DFT results

| Formula | Space group | System | Method | Remark | Result | measured |
|---|---|---|---|---|---|---|
| Y₃IrO₇ | Cmcm, no. 63 | - | HISS | - | largest spin moment on one atom 1.149 μB | - |
| Fe₄CoPt₃ | I4/mmm, no. 139 | - | PET-OMat-S (machine-learned potential) | - | bulk modulus 182 GPa | - |
| Sc5Si3 | I4/mcm | - | optPBE-vdW | - | density of states within about 0.4 eV of the Fermi level 1.023 states/eV per atom | - |
| Zn₂HfO₄ | Pbam, no. 55 | (010) surface, 14.4 Å thick film | r2SCAN+rVV10 | doubtful: it includes the strain energy of another functional's geometry | surface energy 0.75 J/m2 | - |
| Li3Sb | Immm | - | TM | - | volume 16.8 Å³/atom | Li3Sb (Fm-3m): volume 17.64 Å³/atom (diffraction) |
| BaPb₄Se₅ | Immm, no. 71 | - | HSE06 | - | lattice constant a 4.423 Å; lattice constant b 6.273 Å; lattice constant c 22.20 Å; density 7.337 g/cm³; mean distance to the nearest neighbour 3.077 Å; shortest distance between two atoms 3.056 Å | - |
| V5GaGe2 | C2/c | neutral Ge-on-Ga antisite, 32-atom cell | HISS | - | density of states within about 0.4 eV of the Fermi level 0.494 states/eV per atom | - |
| NdAsO4 | I41/a | - | SCAN+rVV10 | - | largest spin moment on one atom 2.605 μB | - |